Computed values

Crystal	Symmetry	System	measured	Theory	Remark	net spin moment [Bohr magnetons per atom]
intermetallic Fe7Pt8Ni	Cmmm	at a pressure of 16 GPa	-	DFT (PBE)	-	1.46
VHI	P6_3/mmc	-	-	MS2	-	1.00
B2 MnPd	-	biaxially strained by +3% in the (110) plane	-	PW91+SOC	-	0.00
tungsten iron cobalt phosphide (WFeCo2P2)	Pmc2_1	biaxially strained by -3% in the (001) plane	-	DFT (PBE)	-	0.46
tungsten cobalt germanide (WCoGe)	P-62m	moments aligned ferromagnetically	-	DFT (PBEsol)	-	0.31
WVO4	Cmmm	-	-	AM05	-	0.34
intermetallic Mn3Rh3Sn2	P4mm	-	-	LDA (VWN)	-	1.04
barium cobalt rhenium oxide (Ba2CoReO6)	I4/mmm	at the lattice parameters of Sr2CoReO6	-	PBE+U	-	0.33
NiAs3O9	Cc	-	-	r2SCAN meta-GGA	-	0.08
CdNiCl4	C2/m	+2.4% uniaxial strain along [010]	-	LDA+U	-	0.33
Sr2OsGeO6	Fm-3m	-	-	DFT-LDA	-	0.00
barium chromium vanadium oxide (Ba2CrVO6)	Fm-3m	-	-	PBE+U	-	0.00
Mo2Co	Fm-3m	-	-	revPBE	not the ground state; doubtful	0.27
tungsten titanium oxide (WTi3O8)	C2/m	biaxially strained by -1% in the (001) plane	-	DFT (PBEsol)	doubtful: the run may have ended in a false, metastable or unconverged electronic or spin state	0.06
yttrium titanium oxide (Y3TiO6)	P-62m	(0001) in-plane biaxial strain of +2.25%, no out-of-plane cell relaxation	-	r2SCAN meta-GGA	-	0.08
intermetallic FeCoNi	I4mm	-	Fe0.3333Co0.3333Ni0.3333 (alloy, Fm-3m): saturation moment per atom = 1.7 μB (5 K, SQUID magnetometry)	SCAN	-	1.72